Calculated properties

formula; space group; case; theory; atomic volume [Å3/atom]; experimental value
Pb2TiZrO6; P4/mmm; -; r²SCAN; 13.4; -
Cd2 In3 O8 Sc1; R-3m; -; GGA-PBEsol; 13.7; -
BaPI; Cc; +0.8% biaxial strain in the (010) plane; PW91; 37.2; -
Bi3 Ge1 Sb1 Te7; P3m1; -; rev-vdW-DF2; 33.0; -
HfTi2O6; C2; -; GGA-PBE; 21.5; -
Ta1 W3; Pm-3n; -; GGA-PBEsol; 16.4; -
LiBe2Ge2; P4/nmm; -; PET-MAD-S 1.6 (machine-learned potential); 14.4; -
O6 Pb1 Sn1 Ti2; P4/mmm; at 3 GPa; GGA-PBEsol; 11.8; -
Al2 As1 P1; R3m; -1.5% uniaxial strain along [0001]; PET-OMAD-S (machine-learned potential); 21.5; -
diamond (C); -; +2% biaxial strain in the (001) plane; CHGNet 0.3.0 (machine-learned potential); 5.8; unstrained C (Fd-3m): volume 5.67 Å³/atom (303 K, diffraction)
La2 Lu1 O6 Y1; P3m1; -2% biaxial strain in the (0001) plane; GGA-PBEsol; 14.1; -
Hf1 O4 Zr1; P-4m2; at 16 GPa; CHGNet 0.3.0 (machine-learned potential); 10.6; -
rock salt GeSe; -; at 2 GPa; r2SCAN+SOC; 21.5; GeSe (Pnma) at ambient pressure: volume 22.91 Å³/atom (diffraction)
La2Ag3Pd3Al4; Amm2; -0.8% biaxial strain in the (100) plane; PET-MAD-S 1.6 (machine-learned potential); 19.0; -
As1 Cu6 Sb1 Se8; Amm2; +1.5% biaxial strain in the (001) plane; PET-OMat-S (machine-learned potential); 22.9; -
Mo1 N2 Zr1; P-3m1; -1.5% biaxial strain in the (11-20) plane; PET-OMat-S (machine-learned potential); 11.0; -
LiAlSe2; R3m; -; PET-OMat-S (machine-learned potential); 23.7; -
Al1 N1; -; -; TPSS; 10.5; volume 10.43 Å³/atom (diffraction)
Ti2NbTa2C5; R3m; -0.75% uniaxial strain along [0001]; GGA-PBEsol; 10.5; -
Hf1 O5 W1; I4mm; -; MACE-MPA-0 (machine-learned potential); 20.0; -
Fe1 Mn1 Ni6; Cmmm; -; MACE-MPA-0 (machine-learned potential); 11.3; -
Hf2Nb3C5; R-3m; -; MACE-MPA-0 (machine-learned potential); 11.8; -
Ni; -; -; GGA-PBE; 10.9; volume 10.94 Å³/atom (diffraction)
C1 W1; P63mc; -; GGA-PBEsol; 12.4; C1 W1 (P-6m2): volume 10.38 Å³/atom (diffraction)